Crystal  Space group  Case  lab value  Functional  Remark  net magnetic moment μ [μB per atom]
Cl3Pu  -  2D sheet  -  PBEsol+SOC  -  1.2
Co7Ir2Ni  #156  -  -  DFT (PBEsol)  -  1.2
CCo3Li  #221  -  -  AM05  -  0.4
FeNiPt2  #123  biaxial ε_∥ = +1.5%, (001) plane  -  r2SCAN+SOC  -  1.3
Mn2Pd5Sb  #139  -  -  DFT (r2SCAN)  not the ground state  1.1
Hf2VS2Se4  P-3m1  -0.8% uniaxial strain along [0001]  -  v2-sregTM  -  0.1
Fe4Ni5  #87  under 5 GPa  -  DFT (PBEsol)  -  1.5
Fe17Sc2  #166  at the lattice parameters of Y2Fe17  -  DFT (r2SCAN)  -  2.2
C8H28F6N2O4V2  #2  -  -  optB88-vdW  -  0.0
IrMn3  #139  (001) biaxial strain, ε_∥ = +2.4%, ε_⊥ = 0  -  DFT (PBEsol)  -  0.4
HIMnO  #26  biaxial ε_∥ = -1%, (010) plane  -  DFT (r2SCAN)  -  0.0
2H-S2V  #194  -  -  rev-vdW-DF2  -  0.3
MoCo5PtAl  Amm2  -  -  DFT (LDA)  -  0.3
CaLaMn4As4  P4/mmm  -  -  DFT (PBEsol)  -  0.7
Fe5In  #123  -  -  DFT (r2SCAN)  -  2.2
CoPd4Zn  #123  under 6 GPa  -  hybrid DFT (HSE06)  -  0.5
Mn2Ir5Rh5  Pmmm  -  -  TM  -  0.3
Fe6Mg2Pb3Sn  #44  under 9 GPa  -  HSEsol  -  1.3
CoPd2Pt  #119  -  -  DFT (PBEsol)  -  0.7
Fe6PdPt  #12  P4/mmm-ordered  -  DFT (PBEsol)  -  2.1
BaMn2PSb  #107  ferromagnetic  -  WC  -  0.7
CdCoO2  #129  -  -  DFT (LDA)  not the ground state  0.8
AlNa2NiO4  #10  under 2 GPa  -  DFT (PBEsol)  not the ground state  0.0
MgMnPtRh  #216  -  -  r2SCAN+rVV10  -  1.1
ZrMn2Zn3  P4/mmm  -  -  hybrid DFT (HSE06)  not the ground state  1.3
CoTi8Zn3  #123  strained +4.5% in shear between [110] and [001]  -  BEEF-vdW  -  0.0
NpCo2Si2  I4/mmm  -  -  optB86b-vdW+SOC  not the ground state  0.7
Fe4IrTi  #216  ↑↑ spin arrangement  -  hybrid DFT (HSE06)  -  1.8
Fe6IrPtAl8  I4/mmm  -  -  DFT (PBEsol)  doubtful  0.2
inverse Heusler AlCoMn2  -  strained +1.8% in shear between [110] and [001]  unstrained AlCoMn2 (F-43m): saturation moment per atom 0.5 μB (polycrystal, 5 K, SQUID magnetometry)  DFT (PBEsol)  doubtful  0.5
Co4Cu3  #139  at the lattice parameters of Co4Pt3  -  DFT (LDA)  -  0.9
CrAg3Te4  P-42m  -  -  DFT (PBEsol)  -  0.2